Computed values

r²SCAN run on polar orthorhombic (Pca21) HfO₂ with Yb on 12.5% of the cation sites and compensating vacancies on 3.12% of the O sites, σ = 0, single SQS configuration, Hf₂₈Yb₄O₆₂ (remark: not checked against measurements) finished: a-axis lattice parameter = 5.251 Å, b = 5.060 Å, unit-cell dimension along the c axis = 5.112 Å
GGA-PBEsol run on SrHfO₃ perovskite (1 Sr_Hf + 1 O vacancy per 8 f.u.), most stable configuration found, fully relaxed, P1 symmetry, pseudocubic a ≤ b ≤ c (remark: not checked against measurements) finished: cell length a = 4.078 Å, lattice constant b = 4.107 Å, length of lattice vector c = 4.132 Å, unit-cell volume per formula unit (V/Z) = 69.20 Å³, mean octahedron–anion–octahedron bond angle = 154.8 °, maximum absolute deviation of the lattice angles α, β, γ from 90° = 0.6 °
DFT-LDA run on Al₀.₇₅Sc₀.₂₅N, layered hexagonal, buckling suppressed by constraint, La dopant on 12.5% of cation sites, σ = 0, single SQS configuration, Al₃₀Sc₁₂La₆N₄₈ (remark: not checked against measurements) finished: a-axis lattice parameter = 3.530 Å, unit-cell dimension along the c axis = 4.302 Å
GGA-PBEsol run on wurtzite AlN co-doped with Mg (8.33% of cation sites) and Hf (8.33% of cation sites), (0001) epitaxial film, -2% biaxial strain, alloy modeled by one Al₄₀Mg₄Hf₄N₄₈ SQS (remark: not checked against measurements) finished: a-axis lattice parameter = 3.116 Å, unit-cell dimension along the c axis = 5.081 Å
HSE run on polar orthorhombic (Pca21) ZrO₂ with Cd on 3.12% of the cation sites and compensating vacancies on 1.56% of the O sites, σ = 0, single SQS configuration, Zr₃₁CdO₆₃ (remark: not checked against measurements) finished: a-axis lattice parameter = 5.268 Å, b = 5.059 Å, unit-cell dimension along the c axis = 5.101 Å
GGA-PBEsol run on GaN, layered hexagonal, buckling suppressed by constraint, Gd dopant on 8.33% of cation sites, σ = 0, single SQS configuration, Ga₄₄Gd₄N₄₈ (remark: not checked against measurements) finished: a-axis lattice parameter = 3.374 Å, unit-cell dimension along the c axis = 4.727 Å
r²SCAN run on TiC [Fm-3m] finished: a-axis length = 4.333 Å; vs expt.: a = 4.329 Å (face-centred cubic)
GGA-PBEsol run on L12 Mg₃In [Pm3̄m] finished: a-axis length = 4.453 Å
DFT-LDA run on wurtzite-structure ZnO with 25% of its cation sites occupied by Be, (0001) epitaxial film, -1% biaxial strain, alloy modeled by one Zn₃₆Be₁₂O₄₈ SQS (remark: not checked against measurements) finished: a-axis lattice parameter = 3.024 Å, unit-cell dimension along the c axis = 4.981 Å
r²SCAN run on SnTa3S6 [P63/mcm] finished: a-axis length = 5.790 Å, length of lattice vector c = 14.591 Å
DFT-LDA run on Zn₀.₆₇Mg₀.₃₃O, layered hexagonal, buckling suppressed by constraint, Sr dopant on 8.33% of cation sites, σ = 0, single SQS configuration, Zn₂₈Mg₁₆Sr₄O₄₈ (remark: not checked against measurements) finished: a-axis lattice parameter = 3.467 Å, unit-cell dimension along the c axis = 4.382 Å
DFT-LDA run on rock salt Al0.67Sc0.33N with compensating vacancies on 2.08% of the cation sites and compensating vacancies on 2.08% of the N sites, stress-free, one quasi-random Al31Sc16N47 cell finished: a-axis lattice parameter = 4.187 Å
r2SCAN+rVV10 run on rutile TiO2, (101) film strained 50% of the way to the lattice of WO2, space group P1, the ideal rutile cell's axes (remark: not checked against measurements; its symmetry isn't settled) finished: cell length a = 4.608 Å, lattice constant b = 4.736 Å, length of lattice vector c = 2.935 Å, unit-cell volume per formula unit (V/Z) = 32.01 Å³, maximum absolute deviation of the lattice angles α, β, γ from 90° = 1.6 °
r²SCAN run on rs-AlN with 12.5 cation% Ca and 12.5 cation% Hf, σ = 0, single SQS configuration, Al₃₆Ca₆Hf₆N₄₈ (remark: not checked against measurements) finished: a-axis lattice parameter = 4.247 Å
GGA-PBEsol run on rutile TiO₂ with 2 Ti replaced by Sc and 2 interstitial lithium in a supercell of 8 formula units, stress-free C2 cell, most stable atomic arrangement found, axes from the ideal rutile unit cell (a ≤ b) (remark: not checked against measurements) finished: cell length a = 4.728 Å, lattice constant b = 4.815 Å, length of lattice vector c = 2.982 Å, unit-cell volume per formula unit (V/Z) = 33.89 Å³, maximum absolute deviation of the lattice angles α, β, γ from 90° = 3.3 °
r²SCAN run on orthorhombic Pca2₁ Hf₀.₅Zr₀.₅O₂, (111) epitaxial film, -1% biaxial strain, alloy modeled by one Hf₁₆Zr₁₆O₆₄ SQS (remark: not checked against measurements) finished: a-axis lattice parameter = 5.240 Å, b = 5.034 Å, unit-cell dimension along the c axis = 5.062 Å
DFT-LDA run on polar orthorhombic (Pca21) ZrO2 with Ga on 3.12% of the cation sites and F on 1.56% of the anion sites, stress-free, one quasi-random Zr31GaO63F cell (remark: not checked against measurements) finished: a-axis lattice parameter = 5.214 Å, b = 5.012 Å, unit-cell dimension along the c axis = 5.028 Å
GGA-PBEsol run on LaPt [Cmcm], axes a < c < b finished: a-axis length = 3.942 Å, lattice constant b = 10.990 Å, length of lattice vector c = 4.497 Å; vs expt.: a = 3.974, b = 11.037, c = 4.558 Å (on the paper's own axes)
r²SCAN run on wurtzite-structure Al₀.₈₃Sc₀.₁₇N with 8.33% of its cation sites occupied by Y, σ = 0, single SQS configuration, Al₃₆Sc₈Y₄N₄₈ (remark: not checked against measurements) finished: a-axis lattice parameter = 3.249 Å, unit-cell dimension along the c axis = 5.045 Å
r2SCAN+rVV10 run on wurtzite-structure GaN with 16.7% of its cation sites occupied by Y, (0001) epitaxial film, +1% biaxial strain, alloy modeled by one Ga₄₀Y₈N₄₈ SQS (remark: not checked against measurements) finished: a-axis lattice parameter = 3.317 Å, unit-cell dimension along the c axis = 5.204 Å
r²SCAN run on wurtzite ZnO co-doped with Na (16.7% of cation sites) and Al (16.7% of cation sites), σ = 0, single SQS configuration, Zn₃₂Na₈Al₈O₄₈ (remark: not checked against measurements) finished: a-axis lattice parameter = 3.265 Å, unit-cell dimension along the c axis = 5.193 Å
DFT-LDA run on wurtzite AlN:Si with 6.25% cation-site substitution and 2.08% of cation sites vacant for charge compensation, (0001) epitaxial film, -3% biaxial strain, alloy modeled by one Al₄₄Si₃N₄₈ SQS (remark: not checked against measurements) finished: a-axis lattice parameter = 2.988 Å, unit-cell dimension along the c axis = 5.021 Å
DFT-LDA run on wurtzite-structure GaN with 8.33% of its cation sites occupied by Lu, (0001) epitaxial film, 0% biaxial strain, alloy modeled by one Ga₄₄Lu₄N₄₈ SQS (remark: not checked against measurements) finished: a-axis lattice parameter = 3.195 Å, unit-cell dimension along the c axis = 5.168 Å
GGA-PBEsol run on zb-AlN:Sc with Sc on 45.8% of cation sites, σ = 0, single SQS configuration, Al₂₆Sc₂₂N₄₈ finished: a-axis lattice parameter = 4.590 Å
r2SCAN+rVV10 run on polar orthorhombic (Pca21) ZrO₂ with La on 6.25% of the cation sites and compensating vacancies on 1.56% of the O sites, (001) epitaxial film, -1% biaxial strain, alloy modeled by one Zr₃₀La₂O₆₃ SQS (remark: not checked against measurements) finished: a-axis lattice parameter = 5.247 Å, b = 5.036 Å, unit-cell dimension along the c axis = 5.164 Å
r2SCAN+rVV10 run on rutile-type TiO₂ with 2 Sc and 2 Ta substituted on the Ti sublattice per 8-formula-unit cell, lowest arrangement found, stress-free, space group Imma, the ideal rutile cell's axes a ≤ b (remark: not checked against measurements) finished: cell length a = 4.664 Å, lattice constant b = 4.664 Å, length of lattice vector c = 3.053 Å, unit-cell volume per formula unit (V/Z) = 33.20 Å³, maximum absolute deviation of the lattice angles α, β, γ from 90° = 0.8 °
DFT-LDA run on rutile TiO₂ codoped with 1 Sc_Ti and 1 F_O per 16 f.u., most stable ordering identified (Cm), optimized at zero stress, undistorted rutile axes labeled so that a ≤ b (remark: not checked against measurements) finished: cell length a = 4.566 Å, lattice constant b = 4.566 Å, length of lattice vector c = 2.935 Å, unit-cell volume per formula unit (V/Z) = 30.60 Å³, maximum absolute deviation of the lattice angles α, β, γ from 90° = 0.2 °
GGA-PBEsol run on D022 tantalum trialuminide, Al3Ti-type structure finished: a-axis length = 3.8278 Å, length of lattice vector c = 8.5004 Å; vs expt.: a = 5.433 Å (D0_22, enlarged cell, a is sqrt2 times conventional)
r2SCAN+rVV10 run on anatase-based superlattice with TiO₂ and SnO₂ layers parallel to the (100) plane, 1 and 1 cation planes in turn, stress-free, space group Pmma, the ideal anatase cell's axes (remark: not checked against measurements) finished: cell length a = 3.835 Å, lattice constant b = 3.900 Å, length of lattice vector c = 10.009 Å, unit-cell volume per formula unit (V/Z) = 37.43 Å³
HSE run on wurtzite Al₀.₆₇Sc₀.₃₃N alloyed with Zn at 8.33% of the metal sites and O at 8.33% of the non-metal sites, σ = 0, single SQS configuration, Al₂₈Sc₁₆Zn₄N₄₄O₄ (remark: not checked against measurements) finished: a-axis lattice parameter = 3.287 Å, unit-cell dimension along the c axis = 4.948 Å
GGA-PBEsol run on rutile polymorph of TiO₂, (100) film at -0.5% biaxial strain, space group Pnnm, the ideal rutile cell's axes (remark: not checked against measurements; its symmetry isn't settled) finished: cell length a = 4.620 Å, lattice constant b = 4.570 Å, length of lattice vector c = 2.924 Å, unit-cell volume per formula unit (V/Z) = 30.87 Å³
GGA-PBEsol run on wurtzite Al₀.₇₅Sc₀.₂₅N in which Mg replaces 12.5% of the cations and 4.17% of the N sites are left vacant for charge compensation, σ = 0, single SQS configuration, Al₃₀Sc₁₂Mg₆N₄₆ (remark: not checked against measurements) finished: a-axis lattice parameter = 3.279 Å, unit-cell dimension along the c axis = 4.984 Å